DFT results

Li2HfCl6 (R-3), sheet, 2 layers by HSE06+D3 => calculated VBM–CBM gap 5.7 eV
monoclinic Hf2 Nb2 S5 Te3 (Pm) by HISS => electronic DOS in a window of about ±0.4 eV centered on the Fermi energy 0.377 states/eV per atom
rhombohedral C3 Nb5 Ta1 (R3) by DFT (r2SCAN) => length of lattice vector a 5.421 Å, cell parameter along the c axis 14.92 Å
Ta2Te3 (P21/m) by rVV10 => mean atomic volume 27 A^3/atom; vs experimental value: Ta2Te3 (C2/m): volume 25.83 Å³/atom (diffraction)